Calculated properties

## InGaO₃ [R3̄, No. 148]
DFT-PBEsol results
average volume per atom: 11 Å³/atom
expt.: InGaO3 (P63/mmc): volume 11.42 Å³/atom (diffraction)

## Pt6TeSe10S, sheet
DFT-HSE06 results
computed E_gap: 1.9 eV

## CrB-type CaSi [Cmcm], (001) surface, 3.9 Å film
PW91 results
remark: doubtful: it includes the strain energy of another functional's geometry
surface energy γ: 0.8 J m⁻²

## ordered Sc₀.₅Al₀.₅N [P3m1, No. 156], (112̄0) surface plane, 10.0 Å film
DFT-PBEsol results
surface energy γ: 1.5 J m⁻²

## W₃MoS₄Se₄ [Pmm2, No. 25], neutral W vacancy (V_{W}) (site 1 of 3), 24-atom cell, from the pure elements
PBE+D3(BJ) results
E_form: 6.3 eV

## WMoC [I-4m2]
DFT-PBE results
bulk modulus: 296 GPa

## CuIn₄ [Ccce, No. 68], (110) surface plane, 11.0 Å film
DFT (LDA) results
work function Φ: 4.3 eV

## KMgBi, (100) film, about 7 Å thick (on the ordered crystal's own axes), with In for the outermost K
DFT-PBEsol results
computed minimum direct band gap: 0.167 eV